{"formula": "CsKFe2VO5(PO4)", "sg": "C2/m, No. 12", "xc": "r2SCAN+U", "theoretical density [g/cm³]": 3.63}
{"formula": "Ga2AlSbTe6", "sg": "C2/m", "xc": "r2SCAN+rVV10", "E_form [eV per atom]": -0.30}
{"formula": "NbVS3", "sg": "P-3c1", "xc": "r2SCAN+rVV10", "magnetization M [μ_B/atom]": 0.00}
{"formula": "CaB2O4-IV", "xc": "HSE", "calculated VBM–CBM gap [eV]": 8.28}
{"formula": "BAsO3", "sg": "R3, No. 146", "xc": "diffusion Monte Carlo on cohesion (with LDA's fixed nodes)", "DMC cohesive energy [eV per atom]": 5.29}
{"formula": "CuFeO2", "sg": "R-3", "xc": "HSE", "volume per atom [A^3/atom]": 15.6, "observed": "CuFeO2 (R-3m): volume = 11.41 Å³/atom (diffraction)"}
{"formula": "TiNb2S4", "sg": "Pnnm, No. 58", "xc": "GGA-PBEsol", "shear modulus G [GPa]": 84, "elastic modulus [GPa]": 203}
{"formula": "CrFeGe", "sg": "Pmmn, No. 59", "xc": "r²SCAN", "volume per atom [A^3/atom]": 13.4}
{"formula": "SrV3NSe4", "sg": "Pmma", "xc": "r²SCAN", "theoretical density [g/cm³]": 5.18, "signed distance to the hull of all other phases (positive above) [meV atom⁻¹]": 87, "cohesion energy [eV per atom]": 4.71}
{"formula": "BiRu2O6", "sg": "P-31m, No. 162", "xc": "r²SCAN", "shear modulus G [GPa]": 63, "elastic modulus [GPa]": 166}
{"formula": "Co2Ru5", "sg": "Cmcm", "xc": "r²SCAN", "volume per atom [A^3/atom]": 12.8}
{"formula": "FeVO2(OH)2", "sg": "Pm, No. 6", "xc": "r2SCAN+U", "shear modulus G [GPa]": 88, "elastic modulus [GPa]": 220}
{"formula": "Cr2W2O9", "sg": "Pmmn", "xc": "r²SCAN", "largest atom-resolved magnetic moment [Bohr magnetons]": 2.26, "magnetization [T]": 0.00, "lowest energy among non-FM spin configurations, referenced to FM [meV per magnetic atom]": -15}
{"formula": "Mn3AlAs3", "sg": "Cm, No. 8", "xc": "r2SCAN+rVV10", "theoretical density [g/cm³]": 4.63, "signed distance to the hull of all other phases (positive above) [meV atom⁻¹]": 81, "cohesion energy [eV per atom]": 3.72}
{"formula": "Ti3Fe3BeSi2", "sg": "P-62m", "xc": "r²SCAN", "largest atom-resolved magnetic moment [Bohr magnetons]": 2.01, "magnetization [T]": 0.00, "unsigned degree of spin polarisation at EF [%]": 0.00, "lowest energy among non-FM spin configurations, referenced to FM [meV per magnetic atom]": -58}
{"formula": "YNi2C2", "sg": "P4/nmm, No. 129", "xc": "r²SCAN", "calculated VBM–CBM gap [eV]": 0.00}
{"formula": "Mo2N3", "sg": "P6_3/mmc, No. 194", "xc": "r²SCAN", "volume per atom [A^3/atom]": 11.3}
{"formula": "Pt2Ga2Te5", "sg": "P3m1, No. 156", "xc": "r2SCAN+rVV10", "E_form [eV per atom]": -0.41}
{"formula": "GeS2", "sg": "Fd-3m, No. 227", "xc": "r2SCAN, harmonic", "lowest Γ-point optical phonon frequency (r2SCAN, negative if imaginary) [1/cm]": 90, "highest Γ-point phonon frequency without LO-TO splitting (r2SCAN) [1/cm]": 360, "minimum r2SCAN phonon frequency at cell-doubling zone-boundary points (negative if imaginary) [1/cm]": 56, "largest-magnitude imaginary frequency in the r2SCAN phonon spectrum (shown as negative, 0 if none) [1/cm]": 0, "phonon cutoff frequency from r2SCAN [1/cm]": 382, "⟨ωph⟩ (r2SCAN) [1/cm]": 226}
{"formula": "NaSrRuTcO6", "sg": "R3, No. 146", "xc": "r²SCAN", "magnetization M [μ_B/atom]": 0.00}
{"formula": "Co4B2H", "sg": "I-42m, No. 121", "xc": "r²SCAN", "remark": "the magnetic order is undecided", "magnetization M [μ_B/atom]": 0.00}
{"formula": "V4MnFe3", "sg": "P4/mmm", "case": "(001) surface", "xc": "r²SCAN", "surface energy [J m⁻²]": 2.74}
{"formula": "Co3B2", "sg": "P-1, No. 2", "xc": "r²SCAN", "E_form [eV per atom]": -0.19}
{"formula": "SnMoN2", "sg": "P-6m2, No. 187", "xc": "r2SCAN+rVV10", "volume per atom [A^3/atom]": 12.7}